{"compound": "Xe (xenon)", "space_group": "No. 194", "system": "at 2 GPa", "method": "r2SCAN+D3(BJ)", "m_e* [mₑ]": 0.33}
{"compound": "WMo2Co", "space_group": "No. 166", "method": "AM05", "remark": "doubtful: it includes the strain energy of another functional's geometry", "formation energy per atom [eV per atom]": 0.39}
{"compound": "NiGe2P3", "space_group": "No. 8", "system": "on the lattice of NiSi2P3", "method": "AM05", "DOS within ~0.4 eV of E_F [states/eV per atom]": 0.252}
{"compound": "Cu2HgGeSe3Te", "space_group": "No. 38", "method": "BEEF-vdW", "remark": "doubtful: it includes the strain energy of another functional's geometry", "formation energy per atom [eV per atom]": -0.15}
{"compound": "PtO2 (platinum(IV) oxide)", "system": "two-dimensional (2D) nanosheet", "method": "HSE06@PBE", "theoretical minimum direct energy gap [eV]": 3.830}
{"compound": "alpha-molybdenum diboride", "space_group": "No. 191", "method": "r²SCAN", "DOS within ~0.2 eV of E_F [states/eV per atom]": 0.479, "⟨v_F⟩ [10⁵ m/s]": 6.573}
{"compound": "AgSn2Bi", "space_group": "P21/m", "method": "OFR2", "remark": "doubtful: it includes the strain energy of another functional's geometry", "formation energy per atom [eV per atom]": 0.11}
{"compound": "Mg2SnBeSe4", "space_group": "No. 12", "method": "r²SCAN", "m_h* (harmonic average over directions) [mₑ]": 0.439}
{"compound": "BaCaTaNbO6", "space_group": "F-43m", "system": "+3% uniaxial strain along [001]", "method": "r²SCAN", "average volume per atom [Å³ per atom]": 13.5}
{"compound": "TlI-type tin(II) sulfide", "system": "-0.8% uniaxial strain along [010]", "experimental value": "unstrained SnS (alpha-SnS, orthorhombic Pnma): band gap 1.05 eV", "method": "r2SCAN+rVV10", "theoretical E_gap [eV]": 0.33}
{"compound": "Ca2PbCl6", "space_group": "P-31m", "system": "+1.5% biaxial strain in the (0001) plane", "method": "HSE06+D3", "average volume per atom [Å³ per atom]": 30.3}
{"compound": "NaZn2AlSe4", "space_group": "No. 39", "method": "N12", "remark": "doubtful", "m_h* (harmonic average over directions) [mₑ]": 0.803}
{"compound": "RuCoPbO6", "space_group": "No. 163", "method": "r2SCAN-L", "DOS within ~0.4 eV of E_F [states/eV per atom]": 0.459, "spin polarization around the Fermi energy [%]": 39.19, "largest on-site spin moment [μB]": 0.956}
{"compound": "ScIn3Se4Te2", "space_group": "No. 8", "system": "on the lattice of ScSb3Se4Te2", "method": "r2SCAN+D3(BJ)", "m_h* (harmonic average over directions) [mₑ]": 0.262}
{"compound": "B2 W0.5Mo0.5", "method": "r²SCAN", "DOS within ~0.2 eV of E_F [states/eV per atom]": 0.469, "⟨v_F⟩ [10⁵ m/s]": 6.571}
{"compound": "ordered AlP0.75As0.25", "space_group": "No. 160", "method": "HSE06", "m_e* [mₑ]": 0.31}
{"compound": "TaSn3S8", "space_group": "No. 164", "system": "-1.5% biaxial strain in the (0001) plane, other dimensions held", "method": "HSE06+D3(BJ)", "DOS within ~0.4 eV of E_F [states/eV per atom]": 0.119}
{"compound": "GdAgS2", "space_group": "No. 166", "method": "r²SCAN", "remark": "doubtful", "m_h* (harmonic average over directions) [mₑ]": 0.347}
{"compound": "TiCu3Al8", "space_group": "No. 21", "system": "at 12 GPa", "method": "HSE06", "theoretical E_gap [eV]": 0.00}
{"compound": "Nb4W2AgCu", "space_group": "No. 166", "method": "HSE06", "formation energy per atom [eV per atom]": 0.26}
{"compound": "MnPt3Ni4", "space_group": "No. 123", "system": "+1% biaxial strain in the (001) plane", "method": "HSE12s", "remark": "not the ground state", "DOS within ~0.2 eV of E_F [states/eV per atom]": 0.294, "spin polarization around the Fermi energy [%]": -32.86, "largest on-site spin moment [μB]": 4.067}
{"compound": "Cu4Cd2HfSnS8", "space_group": "No. 38", "system": "+0.8% uniaxial strain along [100]", "method": "HSE06", "theoretical E_gap [eV]": 1.68}
{"compound": "FeZn7", "space_group": "No. 225", "method": "MACE-MPA-0 (machine-learned potential)", "remark": "without LO-TO splitting", "highest optical phonon frequency at Γ [cm-1]": 192}
{"compound": "Pb2H7NS", "space_group": "No. 9", "method": "B1WC", "theoretical minimum direct energy gap [eV]": 2.512}